Computed values

| Formula | Symmetry | Case | Method | Remark | Result | expt. |
|---|---|---|---|---|---|---|
| GaPOS3 | P1 | substitutional Cl impurity at the O site, 25% Cl doping | PBEsol+D3 | doubtful | computed width of the largest electronic gap close to E_F 1.069 eV | - |
| Ta2Co6B | Fm-3m | (111) surface, 4.2 Å film | r²SCAN | doubtful | surface energy per unit area 2.51 J m-2 | - |
| Zr2TiN2 | C2/m | - | r²SCAN | - | unit cell dimension a 10.16 Å; lattice constant b 4.682 Å; unit cell dimension c 6.215 Å; density ρ 6.358 g/cc; mean NN distance 2.117 Å; β angle of the conventional unit cell 114.2 deg | - |
| Mn3GeC | Pm-3m | - | r²SCAN | - | N(E) within ~0.4 eV of E_F 0.503 states/eV per atom; spin polarisation of the electronic states near the Fermi level -46.89 %; largest single-site spin moment (m_max) 3.344 Bohr magnetons | - |
| (110)-oriented YSc2Ni3 surface | P4/mmm | thickness t = 4.5 Å | optPBE-vdW | - | work function φ 3.23 eV | - |
| Ti5TaRu6 | Immm | - | HSE | - | computed electronic band gap 0.00 eV | - |
| CsTiSe2 | C2/c | - | DFT-LDA | doubtful: the gap is so narrow that the bands may be crossed or inverted | computed electronic band gap 0.12 eV | - |
| Ba2CN2Br2 | C2/m | - | HSE | - | m_e* 0.43 m_0 | - |
| CsLiFeS2 | Cmme | - | GGA-PBEsol | - | computed HOMO-LUMO energy gap ΔE_HL 0.178 eV | - |
| Cs2Cu3HfF12 | R-3m | neutral native Cu interstitial, 36-site supercell | r²SCAN | not the ground state | maximum host-atom displacement 1.556 Å | - |
| Ta2RuCoSi2 | R-3m | neutral Si vacancy defect, 24-atom supercell, elemental reference states | rev-vdW-DF2 | doubtful: it includes the strain energy of another functional's geometry | formation enthalpy 1.75 eV | - |
| beta-dichromium nitride | - | substitutional Ti impurity at the Cr site, on 1 of 18 sublattice sites | OFR2 | - | N(E) within ~0.4 eV of E_F 1.055 states/eV per atom | - |
| (110)-oriented La4Ag3Cu surface | P4/mmm | thickness t = 13.1 Å | r²SCAN | doubtful | N(E) within ~0.2 eV of E_F 0.925 states/eV per atom | - |
| In2Al3P2As3 | Cm | neutral Al vacancy defect (next to 2 As and 2 P), 30-site supercell | HSE | - | computed width of the largest electronic gap close to E_F 1.669 eV; computed HOMO-LUMO energy gap ΔE_HL 0.000 eV | - |
| Y8CoIn3 | P63mc | neutral native Y interstitial, 24-atom supercell, elemental reference states | PET-OMat-S (machine-learned potential) | - | formation enthalpy 3.07 eV | - |
| (111)-oriented L12 ZrPt3 surface | Pm-3m | thickness t = 6.9 Å | HSE | - | computed electronic band gap 0.00 eV | - |
| Sn6GeSi5 | P3m1 | neutral Sn vacancy defect (site 3 of 6), 36-site supercell | DFT-LDA | - | computed HOMO-LUMO energy gap ΔE_HL 0.000 eV | - |
| Cu2SiSe3 | Cmc21 | - | r²SCAN | - | volume 20.7 A^3/atom | - |
| Pd2PtGe2 | Cmc21 | (010) surface, 6.8 Å film | HSE | - | N(E) within ~0.2 eV of E_F 0.298 states/eV per atom | - |
| NbMoS4 | - | nanosheet, at an in-plane biaxial strain of +4% | WC | - | N(E) within ~0.4 eV of E_F 0.510 states/eV per atom | - |
| rock salt plutonium monoantimonide | - | - | PBEsol+SOC | - | N(E) within ~0.4 eV of E_F 2.700 states/eV per atom; largest single-site spin moment (m_max) 4.626 Bohr magnetons; largest single-atom μ_orb (magnitude) 3.002 Bohr magnetons | ordered moment 0.75 μB (for Pu, at a low temperature, by neutron diffraction, on a single crystal) |
| Y4Ag | I4/mmm | - | GGA-PBEsol | - | volume 27.8 A^3/atom | - |
| CaY4Pt5 | P4/mmm | - | HSE | - | computed electronic band gap 0.00 eV | - |
| AuNi5Se8 | I-4m2 | substitutional Te impurity at the Se site (next to 1 Au and 3 Ni), on 1 of 16 sublattice sites | r²SCAN | - | unit cell dimension a 7.194 Å; unit cell dimension c 10.18 Å; average distance from the dopant site to its 4 nearest neighbors 2.542 Å; volumetric strain based on volume per atom 1.458 % | - |